Calculated properties

Task: estimate the HSE06+D3(BJ) result for C10H4Br2N4S4 (P21/c).
Answer: volume 15.0 Å^3/atom
In experiments on it, the volume is 15.41 Å³/atom (296 K, diffraction).

Q: What does rVV10 give for C5H5NSe3 (P-1) (on the lattice of C5H5NTe3) (remark: without LO-TO splitting)?
A: The highest phonon wavenumber at q = 0 (without LO–TO splitting) is 3080 cm⁻¹.

Task: estimate the DFT (r2SCAN) result for ScInAl₂O₆ (Cm).
Answer: static dielectric constant κ 22.2

Q: What does LDA+U give for ScAgCu₂F₈ (I-4) (remark: doubtful)?
A: The net magnetic moment μ is 0.00 Bohr magnetons per atom.

Task: estimate the DFT (r2SCAN) result for Ca4Hf3TiO11 (Pm).
Answer: calculated electronic band gap 0.00 eV

Q: What does r²SCAN+D3(BJ) give for C₁₂H₁₂S₄ (P2₁/c) (pressure: 4 GPa)?
A: The volume is 8.5 Å^3/atom.
Experimentally, C12H12S4 (P21/c) at ambient pressure has a volume of 10.66 Å³/atom (296 K, diffraction).

Q: What does MVS give for Si₂BiO₃ (Cmcm)?
A: The DOS near EF (about ±0.4 eV) is 0.231 states/eV per atom.

Q: What does DFT (r2SCAN) give for In₃Ga₂As₃Sb₂ (Imm2) (uniaxial strain ∥ [010]: +1.5%)?
A: The distance from Ga to its farthest first-shell neighbor is 2.660 Å and the average strain perpendicular to the loading direction is -0.389 %.